{"compound": "CdSe", "space_group": "P63/mmc, no. 194", "method": "PET-OMat-S (machine-learned potential)", "volume [Å³/atom]": 24.1, "measured": "CdSe (P63mc): volume = 28.05 Å³/atom (diffraction)"}
{"compound": "ZrSiO4", "space_group": "F222, no. 22", "method": "DFT-PBE", "volume [Å³/atom]": 19.3, "measured": "ZrSiO4 (I41/amd): volume = 10.94 Å³/atom (diffraction)"}
{"compound": "MgBe2H6", "space_group": "C222", "method": "DFT-PBEsol", "calculated band gap [eV]": 4.73}
{"compound": "ordered Hf0.5Zr0.5GeO4", "space_group": "C2/m, no. 12", "system": "+1.5% strain applied along the [010] axis", "method": "HSE06@PBE", "calculated smallest direct gap [eV]": 3.069}
{"compound": "CuSnO3", "space_group": "R-3, no. 148", "method": "DFT (LDA)", "remark": "doubtful: it includes the strain energy of another functional's geometry", "formation energy [eV/atom]": -1.27}
{"compound": "InAl2P3", "space_group": "Cmc21, no. 36", "system": "-2.25% (001) biaxial strain", "method": "CHGNet 0.3.0 (machine-learned potential)", "volume [Å³/atom]": 21.9}
{"compound": "WTiC2", "space_group": "Pmm2, no. 25", "method": "DFT-r2SCAN", "density of states within about 0.2 eV of the Fermi level [states/eV per atom]": 0.737, "mean Fermi velocity [10⁵ m/s]": 2.815}
{"compound": "ordered In0.25Ga0.75Te", "space_group": "P3m1, no. 156", "method": "DFT (LDA)", "volume [Å³/atom]": 30.0}
{"compound": "HfSiO4", "space_group": "Cmmm, no. 65", "system": "-1.2% (100) biaxial strain", "method": "DFT-PBE", "energy relative to the unstrained cell [meV/atom]": 5.031, "mean in-plane stress, positive in tension [GPa]": -6.376}
{"compound": "dolomite-type SrB2SnO6", "space_group": "R-3", "method": "PW91", "formation energy [eV/atom]": -2.51}
{"compound": "YSc2N3", "space_group": "Cmcm, no. 63", "system": "-2.25% strain applied along the [010] axis", "method": "DFT-PBE", "mean electron effective mass [m_e]": 0.37}
{"compound": "CaPb9Co2", "space_group": "P6/mmm, no. 191", "method": "PET-OMat-S (machine-learned potential)", "volume [Å³/atom]": 29.4}
{"compound": "GeBiSbS4", "space_group": "I-4m2, no. 119", "method": "vdW-DF-cx", "formation energy [eV/atom]": -0.35}
{"compound": "NiGa2SnO6", "space_group": "P-6m2, no. 187", "method": "DFT-r2SCAN", "remark": "doubtful: it includes the strain energy of another functional's geometry", "formation energy [eV/atom]": -1.45}
{"compound": "zinc blende BeSe", "space_group": "F-43m, no. 216", "system": "+2% strain applied along the [110] axis", "method": "MS2", "calculated band gap [eV]": 2.98, "measured": "unstrained BeSe (F-43m): band gap = 4.2 eV"}
{"compound": "Cd3Pb2SiCl18", "system": "2D sheet", "method": "HSE06@PBE", "electron affinity [eV]": 5.97}